Calculations on ZrMoS₅ in Pm with DFT-PBE yield an avg. NN distance at the Zr site (6 neighbors) of 2.560 Å.

Calculations on SiGe in P-6m2 (+1.6% biaxial strain in the (0001) plane, other dimensions held) with PBE0 yield a calculated smallest direct gap of 1.563 eV.

Calculations on Ga₂NP in Pm (+2% biaxial strain in the (100) plane, other dimensions held) with MACE-MPA-0+D3(BJ) (machine-learned potential) yield an E_strain of 6.991 meV atom⁻¹ and a mean in-plane stress σ∥ (positive = tensile) of 3.519 GPa.

Experiment gives CuInO2 (R-3m) a volume of 13.60 Å³/atom (diffraction). Calculations on delafossite CuInO₂ in R-3m with DFT (LDA) yield a volume per atom of 13.2 Å^3/atom.

Calculations on MnIr₂Au in Pmm2 with DFT (LDA) (remark: not the ground state) yield an average DOS within approximately ±0.2 eV of the Fermi level of 1.005 states/eV per atom, an average Fermi velocity of 2.658 10⁵ m/s, a spin polarisation of the electronic states near the Fermi level of -1.34 % and a maximum site-projected spin moment of 3.462 μB.

Measurements on SnSe2 (P-3m1) find a band gap of 1.0 eV (n-type). With DFT-PBEsol, we obtain for SnSe2 in P63/mmc a calculated band gap Eg of 0.00 eV.

With r2SCAN+rVV10, we obtain for CrTi₃ZrN₅ in I4mm (-1.6% biaxial strain in the (001) plane) an average DOS within approximately ±0.2 eV of the Fermi level of 0.341 states/eV per atom, a spin polarisation of the electronic states near the Fermi level of -11.01 % and a maximum site-projected spin moment of 2.194 μB.

With SevenNet-0 (machine-learned potential), we obtain for BaPbSn₂O₆ in P4/mmm a wavenumber of the lowest-lying optical phonon at the Brillouin zone centre (negative if imaginary) of -87.38 cm-1.